Computed values

We ran r²SCAN+D4 on 1T-SiTe2 and found that its average volume per atom is 28.1 Å³/atom.
When Li2PtSi3 [P63/mmc, #194] is calculated with DFT-r2SCAN, the modulus of rigidity (G) is 68 GPa and the Young's modulus E is 170 GPa.
We ran r²SCAN+U on La2MnRhO6 [P21/c, #14] and found that its average volume per atom is 12.3 Å³/atom.
When Sm2Rh2In [P4/mbm, #127] (element: H) is calculated with DFT-r2SCAN, the average binding energy of inserted H is 0.51 eV.
We ran DFT-r2SCAN on GdYB8 [Cmmm, #65] and found that its heat of formation is -0.65 eV per atom.
When PuNb2Si2Sb2 [I4/mmm, #139] is calculated with DFT-PBE, the largest atom-resolved magnetic moment is 5.36 μ_B, the μ_0M is 0.48 T, the abs(P(E_F)) is 43 % and the magnetic energy difference ΔE = E_other − E_FM (lowest-energy other order) is 1 meV per magnetic atom.
When Ca3N2 [P-3m1] is calculated with DFT-r2SCAN, the r2SCAN electronic dielectric constant is 5.58.
When Cs2CuO2 [Imma, #74] is calculated with DFT-r2SCAN, the average volume per atom is 21.7 Å³/atom. Experimentally, Cs2CuO2 (I4/mmm) has a volume of 23.03 Å³/atom (diffraction).
We ran DFT-HSE06 on RhSCl [P-3m1, #164] and found that its calculated band gap is 1.55 eV.
When CsCuAcTe3 [C2/m] is calculated with the learned potential PET-MAD, at its own relaxed structure and not DFT's, the equilibrium volume predicted by a machine-learned interatomic potential is 37.14 Å³/atom, the E_f (MLIP energies, MLIP-relaxed geometries) is -1.146 eV per atom and the ΔE_MLIP vs. competing phases (all phases MLIP-relaxed) is 58 meV per atom.
We ran r²SCAN+U on RbFeO2 [I-42d] and found that its largest atom-resolved magnetic moment is 3.68 μ_B, its μ_0M is 0.00 T and its magnetic energy difference ΔE = E_other − E_FM (lowest-energy other order) is -324 meV per magnetic atom. Experiment gives RbFeO2 (Pbca) an ordered moment of 3.925 μB (for Fe, neutron powder diffraction).
We ran DFT-r2SCAN on BaAl2O(BO3)2 [R32, #155] and found that its heat of formation is -3.06 eV per atom.
We ran GW (G0W0@r²SCAN) on Sr2SnTe3 [Imm2] (start: r²SCAN) and found that its calculated band gap is 1.41 eV.
We ran PBE0 on NaSm(CO3)2 [Pmc21, #26] and found that its density ρ is 4.31 g cm⁻³ and its energy above the convex hull of competing phases is -6 meV per atom.
We ran r²SCAN+rVV10 on PtVO4 [I41md, #109] and found that its calculated minimum direct band gap is 0.80 eV.
We ran DFT-r2SCAN on K3Co5S9 [Cm, #8] and found that its average volume per atom is 18.5 Å³/atom.
We ran DFT-r2SCAN on YBeC [P4/nmm, #129] and found that its calculated band gap is 0.00 eV.
When SrZrSiO5 [C2/c, #15] is calculated with DFT-HSE06, the calculated minimum direct band gap is 6.16 eV.
We ran r²SCAN+U on Ba2CoSbO6 [P-6m2] and found that its magnetic moment is 0.00 μB per atom.
We ran DFT-HSE06 on CaCrO2 [P4/mmm, #123] and found that its largest atom-resolved magnetic moment is 2.78 μ_B, its μ_0M is 0.00 T and its magnetic energy difference ΔE = E_other − E_FM (lowest-energy other order) is -357 meV per magnetic atom.
We ran r²SCAN+rVV10 on BaPtTl2 [R-3m] and found that its magnetic moment is 0.00 μB per atom.
When Ru2ZrIn [Fm-3m, #225] is calculated with DFT-PBEsol, the magnetic moment is 0.00 μB per atom.
When YB3C [Cmmm] is calculated with DFT-r2SCAN, the density ρ is 3.91 g cm⁻³, the energy above the convex hull of competing phases is 225 meV per atom, the cohesive energy E_c is 6.43 eV per atom and the DOS at the Fermi level is 0.19 per eV per atom.
We ran DFT-r2SCAN on BaIr4B4 [P42/n, #86] and found that its heat of formation is -0.45 eV per atom.
We ran DD-r²SCANH with spin-orbit coupling on Li5Te2Br [P3m1, #156] and found that its calculated band gap is 3.94 eV.
We ran r²SCAN+rVV10 on RbBi2IF6 [Cmmm, #65] and found that its calculated band gap is 4.06 eV.
When antiperovskite Ca3PbO [Pm-3m] is calculated with DFT-r2SCAN, the B_0 is 58 GPa.
We ran DFT-r2SCAN on NaMnP [P4/nmm, #129] and found that its magnetic moment is 0.00 μB per atom.
When Li3SrGa8 [P6/mmm, #191] is calculated with DFT-r2SCAN, the magnetic moment is 0.00 μB per atom.
We ran DFT-HSE06 on KBaSb [P63/mmc] and found that its calculated minimum direct band gap is 1.02 eV.
When Tl3SrInTe3 [Fmm2, #42] is calculated with r²SCAN+rVV10, the modulus of rigidity (G) is 15 GPa and the Young's modulus E is 40 GPa.
We ran DFT-PBEsol on Ca5Pd3Sb2 [R-3m] and found that its width of the central 80% of the occupied Pd d states is 1.45 eV.